formula & space group & system & theory & remark & result & experimental value \\
\hline
monoclinic La2VFeO6 & P21/c, monoclinic & - & PBE+U & - & V/N 13 Å^3/atom & - \\
rhombohedral Ge5Si9 & R3m, rhombohedral & -3% biaxial strain in the (0001) plane & DFT (PBEsol) & - & unit-cell edge length a 3.778 angstrom; lattice parameter c 67.68 angstrom; density ρ 3.667 g cm⁻³; mean distance to the closest neighbouring atom 2.340 angstrom; shortest Ge nearest-neighbour distance 2.344 angstrom; maximum distance from Ge to its first-shell neighbors 2.393 angstrom & - \\
hexagonal-diamond Ge & P63/mmc & -0.5% uniaxial strain along [11-20] & DFT (PBEsol) & - & mean ε_trans 0.104 % & - \\
monoclinic Cd3ZnS4 & Cm, monoclinic & +1.2% uniaxial strain along [100] & HSE06@PBE & - & calculated minimum direct energy gap 2.179 eV & - \\
cubic CaPt2 & Fd-3m, cubic & on the lattice of CaAl2 & AM05 & - & DOS within ~0.2 eV of EF 0.703 states/eV per atom & - \\
trigonal K3Cl2Br & P-3m1, trigonal & - & DFT (PBEsol) & - & orientationally averaged effective hole mass (harmonic average) 1.221 m₀ & - \\
InGaS2 & - & nanosheet, +1.5% uniaxial strain in its plane, at right angles to a shortest lattice vector & DFT (PBEsol) & doubtful & ionization energy 6.1 eV & - \\
monoclinic InGaPSb & Cm, monoclinic & - & r2SCAN+rVV10 & - & V/N 27 Å^3/atom & - \\
WSSe & P3m1 & +1.5% uniaxial strain along [11-20] & HSE06@PBE & - & calculated band gap 1.1 eV & WSSe (P3m1): optical gap = 1.89 eV (film, 1 layer, 4 K, reflectance contrast and photoluminescence) \\
hexagonal WBiBr & P-6m2, hexagonal & - & PBE+D3(BJ) & - & V/N 23 Å^3/atom & - \\
tetragonal NiCu & I41/amd, tetragonal & +2.25% biaxial strain in the (001) plane, other dimensions held & WC & doubtful: it includes the strain energy of another functional's geometry & strain energy per atom 30.71 meV/atom & - \\
hexagonal CaZnGeAs2 & P-6m2, hexagonal & - & r2SCAN+rVV10 & - & DOS within ~0.2 eV of EF 0.042 states/eV per atom & - \\
orthorhombic CoNiGeSi & Pmc21, orthorhombic & -1.5% uniaxial strain along [010] & DFT (PBEsol) & - & DOS within ~0.2 eV of EF 0.320 states/eV per atom; strain energy per atom 1.294 meV/atom; uniaxial normal stress (compression negative) -2.044 GPa & - \\
hexagonal zirconium trichloride & P63/mcm, hexagonal & -2.4% biaxial strain in the (10-10) plane & rev-vdW-DF2 & doubtful: the average over energy may be far from the value at the Fermi level itself, and can even change the other way & DOS within ~0.2 eV of EF 0.366 states/eV per atom & - \\
orthorhombic Ga2BP3 & Imm2, orthorhombic & +3% biaxial strain in the (001) plane, other dimensions held & DFT (PBEsol) & without LO-TO splitting & highest Γ-point phonon frequency 650 1/cm & - \\
Ge2SSe & - & sheet, +2% uniaxial strain in its plane, at right angles to a shortest lattice vector & DFT (PBEsol) & - & wavenumber of the lowest-lying optical phonon at the Brillouin zone centre (negative if imaginary) 79.14 1/cm & - \\